First-principles data

At the RPA level, HfAg in P4/nmm (on the r2SCAN structure) shows a ΔEf of -0.1 eV/atom.

According to vdW-DF2, cubic perovskite PbCsCl3 has a single-crystal elastic constant C33 of 50.8 GPa, a single-crystal elastic constant C44 of 4.9 GPa and a single-crystal elastic constant C66 of 4.9 GPa. In the lab, PbCsCl3 (Pm-3m) shows a C44 of 5.04 GPa (by ultrasound).

At the SCAN level, delafossite CrPdO2 shows a spin moment at the Cr site of 2.32 μ_B. Experimentally, CrPdO2 (R-3m) has an ordered moment of 2.2 μB (for Cr, at 2 K, by neutron diffraction, on a single crystal).

At the r²SCAN+D3 level, Ca3Cr2Si3O12 in Ia-3d shows a volume of 11 Å³/atom. Measurements on it find a volume of 10.79 Å³/atom (diffraction).

According to DD-r²SCANH, monoclinic NiP2 (r²SCAN-relaxed geometry) has a computed smallest valence-to-conduction band separation at the same k-point of 0.82 eV. Experiment gives NiP2 (C2/c) an optical gap of 0.73 eV (300 K, direct).

At the B3LYP level, Gd3Ga5O12 in Ia-3d (on the r2SCAN structure) shows a computed band-gap energy of 5.5 eV. Experiment gives it a band gap of 5.7 eV (garnet, 298 K).

At the DFT (r2SCAN) level, GaAs (remark: without LO-TO splitting) shows a highest-frequency Γ mode without LO–TO splitting of 265 cm^-1. As measured, GaAs (F-43m) has a highest zone-centre phonon of 269 cm⁻¹ (far-infrared ellipsometry).

At the B3LYP level, Bi4GeTe7 in P-3m1 (remark: it relaxed far from the starting structure) shows an a of 4.464 Å and a length of lattice vector c of 35.665 Å. Measurements on it find a = 4.352, c = 23.925 Å (hexagonal).

According to rev-vdW-DF2, V2Ta Laves phase in Fd-3m has a ΔEf of -0.1 eV/atom.

At the MS2 level, LuCo3 in R-3m shows a ΔEf of -0.1 eV/atom.

At the DFT (PBE) level, FeCuS2 in I-42d shows an a of 5.266 Å and a length of lattice vector c of 10.375 Å. As measured, FeCuS2 (I-42d) has a = 5.29, c = 10.422 Å (chalcopyrite, tetragonal, 300 K, powder neutron diffraction).

According to hybrid DFT (HSE06), B2 NiGa in Pm-3m has an a of 2.884 Å. In the lab, it shows a = 2.88 Å (CsCl type).

At the OFR2 level, diamond cubic Si in Fd-3m shows a modulus of elasticity in shear (isotropic) of 65.8 GPa, a tensile modulus (isotropic) of 160 GPa, a polycrystalline Poisson's ratio ν of 0.220, a single-crystal elastic constant C11 of 162 GPa, a single-crystal elastic constant C12 of 62.2 GPa and a single-crystal elastic constant C13 of 62.2 GPa. In the lab, Si (Fd-3m) shows a shear modulus of 66.6 GPa (isotropic aggregate from single-crystal data), a Young's modulus of 163 GPa, a Poisson's ratio of 0.28 (cubic), a C11 of 165.64 GPa (diamond, single crystal), a C12 of 63.9 GPa (diamond, 300 K) and a C13 of 63.9 GPa (single crystal, literature standard; sample axes, axes 1 and 2 not cube axes).

At the r²SCANh level, AgLaSb2 in P4/nmm shows a ΔEf of -0.9 eV/atom.

At the DFT (LDA) level, AlZrNi2 in Fm-3m shows a spin moment at the Ni site of 0.00 μ_B.

At the r²SCAN+rVV10 level, CuH in P6_3mc shows a cohesive energy (Ec) of 3.12 eV/atom.

According to HSE06+D3, SnZrNi2 in Fm-3m has a volume of 15 Å³/atom. Measurements on SnZrNi2 (Fm-3m) find a volume of 15.38 Å³/atom (diffraction).

At the DFT (PBEsol) level, InSb2S4Cl in C2/m shows a ΔEf of -0.5 eV/atom.

At the r²SCAN+U, with HSE06's ε∞ level, yttrium iron garnet (Fe5Y3O12) shows an ε(0) of 16. In experiments on it, the static permittivity is 15 (garnet, ceramic).

According to r²SCAN with spin-orbit coupling, BiSeI in Pnma (on the r2SCAN+rVV10 structure) has a computed band-gap energy of 1.1 eV. As measured, BiSeI (Pnma) has an optical gap of 1.32 eV (light polarised E perpendicular to c).

At the hybrid DFT (HSE06) level, NaCl-type PrAs shows an a of 6.079 Å. In the lab, it shows a = 6.009 Å (NaCl type).

According to r²SCAN+rVV10, millerite (NiS) in R3m (remark: in its own antiferromagnetic order) has a net magnetic moment μ of 0.0 Bohr magnetons per atom.

According to LAK, fluorite CaF2 has a νTO(Γ) of 275 cm^-1. In experiments on it, the zone-centre TO phonon is 258 cm⁻¹ (fluorite, far-IR reflectance).

According to r²SCAN+U, columbite Nb2MnO6 has a computed smallest valence-to-conduction band separation at the same k-point of 2.77 eV.

At the r²SCAN+rVV10 level, Mo2S3 in P2_1/m shows a volume of 16 Å³/atom. In the lab, it shows a volume of 16.48 Å³/atom (diffraction).

At the vdW-DF-cx level, inverse spinel Fe2MgO4 in Imma (remark: the same as without the splitting, since it is a metal in vdW-DF-cx) shows a highest zone-center phonon frequency with LO-TO splitting of 623 cm^-1.

According to DFT (LDA), GaTi2N MAX phase has a compression modulus of 183 GPa. Measurements on it find a bulk modulus of 189 GPa (anvil cell compression).

At the DFT (r2SCAN) level, beta-SiC (geometry optimized at the r²SCAN-D4 level) shows a high-frequency dielectric constant ε∞ of 6.50. When it is measured, the electronic permittivity is 6.52.

According to HSEsol, CuLaOS in P4/nmm has a volume of 16 Å³/atom. In experiments on it, the volume is 17.00 Å³/atom (diffraction).

According to RPBE, 1T-SnSe2 (remark: it relaxed far from the starting structure) has a volume of 37 Å³/atom. In experiments on SnSe2 (P-3m1), the volume is 25.73 Å³/atom (diffraction).

At the r²SCAN+rVV10 level, monoclinic perovskite MnBiO3 in C2/c shows an a of 9.539 Å, a b of 5.493 Å, a length of lattice vector c of 9.644 Å and a lattice parameter β of 108.01 degrees. In experiments on it, a = 9.541, b = 5.613, c = 9.863 Å (polycrystal, 300 K, neutron powder diffraction, on the paper's own axes).

At the PBE0 level, rhombohedral KIO3 (remark: of the electrons alone, at long wavelengths) shows a n of 1.74 and a birefringence Δn of 0.122. In the lab, KIO3 (triclinic, P1) shows a refractive index of 1.828 (single crystal, at 500 nm, middle principal value).